DFT results

With WC, we obtain for a (110)-oriented surface of V-W compound VW3 [Fm-3m] (8.8 Å thick film) (remark: doubtful) an electronic density of states near the Fermi level (within about 0.2 eV) of 0.717 states/eV per atom.

Calculations on the Ta-Pd compound TaPd [P4/nmm] with r2SCAN yield a cell parameter a of 3.287 angstrom, a length of lattice vector c of 6.066 angstrom, a crystal density of 14.56 g/cm³, a mean nearest-neighbour distance of 2.695 angstrom and a shortest interatomic distance of 2.695 angstrom.

Calculations on a (311)-oriented surface of Cr-Rh compound CrRh3 [Pm-3m] (6.8 Å thick film) with LDA yield an electronic density of states near the Fermi level (within about 0.2 eV) of 1.407 states/eV per atom, a spin polarisation in the vicinity of the Fermi level of 20.33 % and a maximum local spin moment of 2.537 Bohr magnetons.

With PBEsol, we obtain for the (110) surface of Sc8AgGa2 [C2/m] (4.4 Å film) a mean nearest-neighbour distance of 2.782 angstrom, a film thickness measured between the outermost atomic centers of 2.615 angstrom and a shortest interatomic distance of 2.755 angstrom.

With PBEsol, we obtain for a substitutional Co impurity at the Fe site (Co_{Fe}) in FeSbSe [P21/c] (1 of 12 replaced) a total spin magnetic moment of the cell of 0.995 Bohr magnetons and a maximum local spin moment of 0.468 Bohr magnetons.

Calculations on a substitutional Ga impurity at the Ni site (Ga_{Ni}) in sodium nickel oxide (Na2NiO2) [Cmc21] (1 of 6 replaced) with PBEsol (remark: doubtful) yield a total spin magnetic moment of the cell of 0.237 Bohr magnetons and a maximum local spin moment of 0.227 Bohr magnetons.

Calculations on the (10-10) surface of BaNiGa2 [R-3m] (7.2 Å film) with BEEF-vdW yield an electronic density of states near the Fermi level (within about 0.2 eV) of 0.845 states/eV per atom.

With HSEsol, we obtain for In2Al3As4Bi [I-4m2] a calculated Eg of 0.82 eV.

With rev-vdW-DF2, we obtain for a substitutional Ga impurity at the Nb site (Ga_{Nb}) (4-fold site) in niobium silicide (Nb3Si2) [P4/mbm] (1 of 18 replaced) an electronic density of states near the Fermi level (within about 0.4 eV) of 0.518 states/eV per atom.

With GAM, we obtain for a substitutional Hf impurity at the Ca site (Hf_{Ca}) (7-fold site) in calcium digermanide [P-3m1] (1 of 12 replaced) an electronic density of states near the Fermi level (within about 0.4 eV) of 0.305 states/eV per atom.

Calculations on a substitutional Sn impurity at the Bi site (Sn_{Bi}) in Gd-Au-Bi compound Gd3Au3Bi4 [I-43d] (1 of 16 replaced) with PBEsol yield a cell parameter a of 10.05 angstrom, a mean distance between the dopant and its 3 nearest neighbours of 2.742 angstrom and a ΔV_atom/V_atom of -0.323 %.

Calculations on Cs3ClBr2 [P-3m1] with GW (G₀W₀@PBEsol) yield a calculated widest gap in the density of states around EF of 6.741 eV and a calculated highest occupied to lowest unoccupied eigenvalue gap of 6.741 eV.

Calculations on a (10-10)-oriented surface of Sr-Au-Cu compound SrAu2Cu [R-3m] (6.4 Å thick film) with r2SCAN yield a surface formation energy of 1.02 J/m2.

With LDA, we obtain for the (101) θ-Al2Cu surface [I4/mcm] (3.8 Å thick film) (remark: doubtful: it includes the strain energy of another functional's geometry) a surface formation energy of 1.40 J/m2.

With HISS, we obtain for a substitutional Fe impurity at the Rh site (Fe_{Rh}) in Mg-Ti-Ir-Rh compound MgTiIrRh [F-43m] (1 of 8 replaced) (remark: doubtful) an electronic density of states near the Fermi level (within about 0.4 eV) of 0.211 states/eV per atom.

With PET-OMAD-S (machine-learned potential), we obtain for neutral Ta on the Nb site (Ta_{Nb}) (site 2 of 3) in tantalum niobium phosphide (TaNb3P4) [Cm] (relative to the pure elements, supercell of 24 atoms) a formation energy E_f of 0.13 eV.

With PET-OMAD-S (machine-learned potential), we obtain for indium gallium phosphide (In3Ga2P5) [I-4m2] a lowest optical phonon frequency at Γ (imaginary shown as negative) of 53.57 cm⁻¹.

Calculations on a substitutional Y impurity at the Ba site (Y_{Ba}) in barium strontium sulfide (Ba2SrS3) [P-3m1] (1 of 18 replaced) with PET-OMAD-S+D3(BJ) (machine-learned potential) yield a substitutional energy of -0.26 eV.

With HSE06, we obtain for platinum telluride (Pt3Te8) [R-3] (remark: doubtful: it includes the strain energy of another functional's geometry) a formation enthalpy of -0.30 eV/atom.

Calculations on a (110) film of Ir5CoAl4 (about 8 Å thick, with Rh for the outermost Co) with PBEsol yield an electron work function of 5.07 eV.

Calculations on a substitutional Ge impurity at the Bi site (Ge_{Bi}) in Ca-Bi compound Ca5Bi3 [P63/mcm] (1 of 12 replaced) with r2SCAN+SOC yield an electronic density of states near the Fermi level (within about 0.4 eV) of 0.263 states/eV per atom.

With PBEsol+SOC, we obtain for fcc nickel an electronic density of states near the Fermi level (within about 0.4 eV) of 1.517 states/eV per atom, a maximum local spin moment of 0.613 Bohr magnetons and a maximum on-site orbital magnetic moment (absolute value) of 0.043 Bohr magnetons. In experiments on Ni (Fm-3m), the ordered moment is 0.6 μB (for Ni, reduced to saturation at 0 K).

With N12, we obtain for a substitutional Si impurity at the Al site (Si_{Al}) (site 1 of 3) in indium aluminum arsenide (In5Al3As8) [R3m] (1 of 9 replaced) a calculated highest occupied to lowest unoccupied eigenvalue gap of 0.000 eV.

With r2SCAN+D3(BJ), we obtain for Sb12P2Se14Te7 [P1] (close pair) a defect pairing energy (negative when pairing is favourable) of 0.059 eV.

With PET-OMAD-S (machine-learned potential), we obtain for KRbCd2Ir2Cl12 [C2] a formation enthalpy of -1.07 eV/atom.

With r2SCAN, we obtain for scandium zirconium sulfide (Sc2ZrS) [C2/m] a calculated Eg of 0.00 eV.

Calculations on a (11-20)-oriented surface of rubidium scandium sulfide (RbScS2) [R-3m] (9.5 Å thick film) with HISS yield an ionisation energy of 5.08 eV.

With r2SCAN+rVV10, we obtain for the (101) Rb2PdBr4Cl2 surface [I4/mmm] (17.6 Å thick film) a surface formation energy of 0.18 J/m2.

With r2SCAN, we obtain for a neutral C-site vacancy (V_{C}) in zirconium gold carbide (Zr2AuC) [P21/m] (periodic cell with 32 atoms) an electronic density of states near the Fermi level (within about 0.4 eV) of 0.577 states/eV per atom.

With HSE06, we obtain for magnesium hafnate [R-3] a crystal density of 7.325 g/cm³, a mean nearest-neighbour distance of 2.028 angstrom, a cell parameter a of 5.289 angstrom, a length of lattice vector c of 14.08 angstrom and a mean nearest-neighbour (NN) distance of hafnium for a coordination number of 6 of 2.084 angstrom.

With r2SCAN+rVV10, we obtain for a neutral Co-on-Pd antisite in Sc4Rh2CoPd [R-3m] (32-atom cell) a spin polarisation in the vicinity of the Fermi level of 19.03 % and a maximum local spin moment of 1.380 Bohr magnetons.

With vdW-DF3-opt2, we obtain for TiNb2Ru3 [P-3m1] an electronic density of states near the Fermi level (within about 0.2 eV) of 1.358 states/eV per atom.